Compound & Symmetry & Case & Method & Remark & Mean atomic volume [Å3/atom] & measured \\
\hline
TiZn5 & Cmmm & - & r2SCAN+SOC & - & 14.4 & - \\
SrS$_{3}$ & Pc, #7 & - & PET-MAD-S 1.6 (machine-learned potential) & - & 25.2 & - \\
BaSr$_{2}$Al$_{2}$MoO$_{9}$ & P$\bar{3}$m1, #164 & - & DFT (r2SCAN) & - & 11.7 & - \\
InGa$_{6}$Sb$_{7}$ & R3m, #160 & - & DFT (r2SCAN) & - & 29.7 & - \\
InAl2PAs2 & Imm2 & at 1 GPa & DFT (PBEsol) & - & 23.3 & - \\
SrNiC & P4$_{2}$/mmc, #131 & - & vdW-DF-cx & - & 17.6 & - \\
C$_{2}$N$_{2}$ & Pbca, #61 & at 4 GPa & r2SCAN+D3(BJ)-ATM & - & 12.8 & - \\
VCoGa$_{2}$ & P4/mmm, #123 & - & DFT (PBEsol) & - & 12.5 & - \\
YbHgSn & P6$_{3}$mc, #186 & - & hybrid DFT (HSE06) & - & 26.4 & - \\
LiHSe & Cc, #9 & - & PET-OMat-S (machine-learned potential) & - & 18.6 & - \\
Y$_{2}$In$_{2}$GaN$_{5}$ & R$\bar{3}$m, #166 & - & HISS & - & 12.4 & - \\
MgTl2SiSe4 & I-42m & -1% biaxial strain in the (001) plane & DFT-LDA & - & 24.1 & - \\
PbB$_{2}$ZrS$_{6}$ & R$\bar{3}$, #148 & - & DFT-LDA & - & 20.7 & - \\
Heusler MnPd$_{2}$Sn & - & - & r2SCAN+rVV10 & - & 16.1 & volume 16.25 Å³/atom (diffraction) \\
Lu$_{2}$PdAl$_{6}$ & P$\bar{3}$m1, #164 & - & optB88-vdW & doubtful: the cell isn't fully relaxed & 18.5 & - \\
Na$_{2}$AlF$_{5}$ & P4/mmm, #123 & - & PET-MAD-S 1.6+D3(BJ) (machine-learned potential) & - & 12.9 & - \\
TaNiCo & P6$_{3}$/mmc, #194 & - & hybrid DFT (HSE06) & - & 12.6 & - \\
H & Pa$\bar{3}$, #205 & at 2 GPa & SCAN+rVV10 & doubtful: the pseudopotential, basis or grid may have caused an error & 7.1 & - \\
SrAg$_{2}$GaSn & Imm2, #44 & - & hybrid DFT (HSE06) & - & 23.9 & - \\
WAlS$_{3}$O & P$\bar{1}$, #2 & - & DFT (PBEsol) & - & 17.3 & - \\
CsRbLi$_{2}$Zn$_{2}$S$_{4}$ & C2, #5 & - & DFT (r2SCAN) & - & 22.9 & - \\
Mn$_{6}$GaSn$_{2}$Si$_{3}$ & Cmmm, #65 & at 16 GPa & HSE03 & doubtful: the cell isn't fully relaxed & 12.2 & - \\
Ta$_{5}$Fe & P4/mmm, #123 & biaxial ε$_{∥}$ = -2.4%, (100) plane & HSEsol & - & 16.3 & - \\
In2Al2NSb3 & Pmm2 & - & DFT-LDA & - & 24.9 & - \\
Ba$_{2}$CaWO$_{6}$ & C2/m, #12 & - & rev-vdW-DF2 & - & 15.0 & Ba2CaWO6 (I4/m): volume 14.76 Å³/atom (diffraction) \\
Ta$_{5}$As$_{2}$P$_{3}$ & P$\bar{6}$m2, #187 & - & hybrid DFT (HSE06) & - & 16.2 & - \\
CaAg4P2 & Cmmm & +1.6% biaxial strain in the (001) plane & hybrid DFT (HSE06) & - & 18.9 & - \\
Hf$_{2}$MoAg & P4/mmm, #123 & - & MACE-MPA-0 (machine-learned potential) & - & 19.2 & - \\
Cu2ZnGeTe4 & I-4 & +1% biaxial strain in the (110) plane & HISS & - & 27.5 & - \\
1T-PdSe2 & P-3m1 & - & DFT (PBEsol) & - & 19.2 & PdSe2 (Pbca): volume 21.20 Å³/atom (diffraction) \\
Y$_{3}$Sc$_{3}$RhSi$_{2}$ & P$\bar{6}$2m, #189 & - & vdW-DF3-opt2 & - & 22.0 & - \\
NbWHfC3 & P3m1 & - & r2SCAN+rVV10 & - & 14.1 & - \\